First-principles data

* CuZnO₂, (110) surface slab, ~8 Å slab cut parallel to {110} of the tetragonal parent structure, with Pb occupying the outermost Cu sites: GGA-PBEsol theoretical band gap 0.0 eV
* NbW₃S₄Se₄ (space group Cm): r2SCAN+D3(BJ) theoretical band gap 0.0 eV
* Ca₃PbI₈ (space group P3̄m1): r2SCAN+rVV10 theoretical band gap 3.6 eV
* orthorhombic perovskite strontium zirconate (space group Pnma), (001) face, 8.6 Å thick film: HSE06@PBE (remark: doubtful: a single step from semilocal orbitals may not be sound here) theoretical band gap 5.2 eV
* ordered Cd₀.₅Hg₀.₅Se₀.₅Te₀.₅ (space group R3m): HSE06+D3(BJ) theoretical band gap 0.2 eV
* cubic perovskite cesium calcium fluoride: HSE06@PBE theoretical band gap 9.0 eV
* MnNi₂Pd₃Ge₃ (space group Amm2): r²SCAN theoretical band gap 0.0 eV
* ordered Ge₀.₅Si₀.₅O₂ (space group P4̄2₁m), (100) face, 8.7 Å thick film: HSE06@PBE theoretical band gap 4.6 eV
* CoCu3Sn4 (space group P-3m1), (10-10) surface, 10.4 Å film: GGA-PBE theoretical band gap 0.0 eV
* indium arsenide, (110) surface slab, thickness of about 9 Å, with substitution of the outermost As by Sb: HSEsol theoretical band gap 1.2 eV
* Sb₂SSeTe (space group R3m), 2D sheet, 3-layer: HSE06@PBE theoretical band gap 0.6 eV
* cubic perovskite cesium cadmium bromide: LDA theoretical band gap 0.5 eV; vs experimental value: CsCdBr3 (P63/mmc): optical gap 4.1 eV (experimental value quoted from earlier work)
* ordered SnSe₀.₇₅S₁.₂₅ (space group Cm): B3LYP theoretical band gap 2.0 eV; vs experimental value: SnSe0.75S1.25 (alloy, P-3m1): optical gap 1.71 eV (300 K, piezoreflectance)
* B₃P₂Sb (space group I4̄m2): GGA-PBEsol theoretical band gap 0.4 eV
* magnesium oxide, (110) surface slab, thickness: approx. 7 Å: LDA theoretical band gap 2.0 eV
* WO2 (space group P63/mmc), sheet, 3 layers: PBE0@PBE theoretical band gap 2.5 eV